Computed values

CaAlSiH (P3m1)
functional: PBEsol on HSE06 bands+SOC
p-type carrier mobility at 300 K (orientational average): 360.3 cm2/V·s
300 K ab-plane hole mobility μh: 420.1 cm2/V·s
hole drift mobility μp (∥ c, T = 300 K): 240.8 cm2/V·s

tetragonal PbTiO3
functional: PBEsol on HSE06 bands+SOC
p-type carrier mobility at 300 K (orientational average): 74.83 cm2/V·s
300 K ab-plane hole mobility μh: 94.09 cm2/V·s
hole drift mobility μp (∥ c, T = 300 K): 36.31 cm2/V·s
μh (strain-plane average, 300 K): 94.09 cm2/V·s
hole mobility perpendicular to the strained plane at 300 K: 36.31 cm2/V·s

B2PSb (R3m), +2% biaxial strain parallel to (0001)
functional: PBEsol on HSE06 bands+SOC
remark: doubtful
p-type carrier mobility at 300 K (orientational average): 2444 cm2/V·s
μh (strain-plane average, 300 K): 3135 cm2/V·s
hole mobility perpendicular to the strained plane at 300 K: 1061 cm2/V·s

B3N2P (I-4m2), -1% biaxial strain parallel to (100)
functional: PBEsol on HSE06 bands+SOC
remark: doubtful
p-type carrier mobility at 300 K (orientational average): 196.5 cm2/V·s
hole mobility perpendicular to the strained plane at 300 K: 10.60 cm2/V·s

SrAlSiH (P3m1), -1.5% biaxial strain parallel to (0001)
functional: PBEsol on HSE06 bands+SOC
p-type carrier mobility at 300 K (orientational average): 196.2 cm2/V·s
μh (strain-plane average, 300 K): 217.1 cm2/V·s
hole mobility perpendicular to the strained plane at 300 K: 154.3 cm2/V·s

cubic Mg2Si, -1.5% strain applied along the [001] axis
functional: PBEsol on HSE06 bands+SOC
remark: doubtful
p-type carrier mobility at 300 K (orientational average): 186.1 cm2/V·s
hole mobility parallel to the applied stress at 300 K: 199.3 cm2/V·s
300 K mobility of holes averaged over directions perpendicular to the stress: 179.5 cm2/V·s
measured: unstrained Mg2Si (Fm-3m): hole mobility = 65 cm²/(V s) (300 K, Hall mobility)

wurtzite InP (P63mc)
functional: PBEsol on HSE06 bands+SOC
p-type carrier mobility at 300 K (orientational average): 138.1 cm2/V·s
hole drift mobility μp (∥ c, T = 300 K): 101.2 cm2/V·s
measured: InP (phase not stated): hole mobility = 150 cm²/(V s) (high-purity, undoped), hole mobility = 150 cm²/(V s) (300 K, pure material)